First-principles data

We ran DFT-PBEsol on a neutral vacant O site (next to 4 Mg and 2 Ni) in Mg<sub>5</sub>Ni<sub>3</sub>O<sub>8</sub> (R-3m) (32 atoms per supercell) (remark: doubtful: two programs disagree under PBEsol) and found that its calculated widest band gap in the vicinity of the Fermi level is 0.502 eV and its calculated energy of the lowest unoccupied state relative to the highest occupied state is 0.000 eV.
We ran r2SCAN+rVV10 on a neutral vacant P site (next to 2 Al and 2 In) in Al<sub>4</sub>As<sub>3</sub>InP<sub>2</sub> (Cm) (30 atoms per supercell) and found that its calculated widest band gap in the vicinity of the Fermi level is 1.171 eV and its calculated energy of the lowest unoccupied state relative to the highest occupied state is 0.000 eV.
We ran hybrid DFT (HSE06) on a neutral vacant Ni site in Cs<sub>2</sub>NiPt<sub>2</sub>Se<sub>4</sub> (Fmmm) (36 atoms per supercell) and found that its calculated widest band gap in the vicinity of the Fermi level is 1.127 eV, its calculated energy of the lowest unoccupied state relative to the highest occupied state is 0.501 eV, its cell spin magnetic moment is 2 μ_B and its maximum site-projected spin moment is 0.265 μ_B.
When undoped LiO (P63/mmc) is measured, the optical gap is 3.0 eV (powder, 295 K, UV/Vis diffuse reflectance). We ran DFT (r2SCAN) on Na substituting for Li in LiO (C2/m) (1 in 24) and found that its calculated widest band gap in the vicinity of the Fermi level is 3.276 eV and its calculated energy of the lowest unoccupied state relative to the highest occupied state is 3.276 eV.
Experiment gives O5SiY2 (C2/c) an optical gap of 6.69 eV (8 K). We ran hybrid DFT (HSE06) on X2-O<sub>5</sub>SiY<sub>2</sub> (C2/c) and found that its calculated widest band gap in the vicinity of the Fermi level is 6.509 eV and its calculated energy of the lowest unoccupied state relative to the highest occupied state is 6.509 eV.
Measurements on CsH (Fm-3m) find a band gap of 4.4 eV (at zero pressure). When CsH (P-6m2) is calculated with DFT (r2SCAN), the calculated widest band gap in the vicinity of the Fermi level is 3.110 eV and the calculated energy of the lowest unoccupied state relative to the highest occupied state is 3.110 eV.
When a neutral Se vacancy (site 2 of 2) in In2TeSe (P3m1) (32-atom cell) is calculated with PBEsol0, the calculated widest band gap in the vicinity of the Fermi level is 1.139 eV and the calculated energy of the lowest unoccupied state relative to the highest occupied state is 1.139 eV.
When a W-on-As substitution in As<sub>2</sub>BaMg<sub>2</sub>O<sub>8</sub> (R-3) (1 out of 8) is calculated with r2SCAN+D3(BJ)-ATM, the calculated widest band gap in the vicinity of the Fermi level is 4.609 eV and the calculated energy of the lowest unoccupied state relative to the highest occupied state is 0.000 eV.
We ran HSEsol on CaO<sub>6</sub>Sn<sub>2</sub>Sr (Pmn2<sub>1</sub>) and found that its calculated widest band gap in the vicinity of the Fermi level is 3.747 eV and its calculated energy of the lowest unoccupied state relative to the highest occupied state is 3.747 eV.
We ran hybrid DFT (HSE06) on ordered ZnSe<sub>0.75</sub>Te<sub>0.25</sub> (Amm2) and found that its calculated widest band gap in the vicinity of the Fermi level is 1.791 eV and its calculated energy of the lowest unoccupied state relative to the highest occupied state is 1.791 eV.
We ran HISS on Sn2Ge3S2Se3 (Cm) and found that its calculated widest band gap in the vicinity of the Fermi level is 0.282 eV and its calculated energy of the lowest unoccupied state relative to the highest occupied state is 0.282 eV.
When undoped Ga2O3 (α, corundum, R-3c) is measured, the band gap is 5.1 eV. When a H-on-O substitution in corundum-type Ga<sub>2</sub>O<sub>3</sub> (1 out of 24) is calculated with hybrid DFT (HSE06), the calculated widest band gap in the vicinity of the Fermi level is 4.594 eV and the calculated energy of the lowest unoccupied state relative to the highest occupied state is 0.000 eV.
We ran rMGGAC on a neutral vacant Sb site (site 3 of 3) in ordered AlAs<sub>0.25</sub>Sb<sub>0.75</sub> (I-42m) (32 atoms per supercell) and found that its calculated widest band gap in the vicinity of the Fermi level is 0.340 eV and its calculated energy of the lowest unoccupied state relative to the highest occupied state is 0.000 eV.
We ran HISS on Hf2Zr2S5Se3 (P3m1) and found that its calculated widest band gap in the vicinity of the Fermi level is 1.599 eV and its calculated energy of the lowest unoccupied state relative to the highest occupied state is 1.599 eV.
When a Ge-on-In substitution in AsInRb (C2/m) (1 out of 12) is calculated with hybrid DFT (HSE06), the calculated widest band gap in the vicinity of the Fermi level is 0.434 eV and the calculated energy of the lowest unoccupied state relative to the highest occupied state is 0.000 eV.
We ran DFT-PBEsol on a neutral Mg interstitial in Cu<sub>2</sub>MgS<sub>2</sub>Se<sub>2</sub>Si (C2) (32 atoms per supercell) and found that its calculated widest band gap in the vicinity of the Fermi level is 0.727 eV and its calculated energy of the lowest unoccupied state relative to the highest occupied state is 0.727 eV.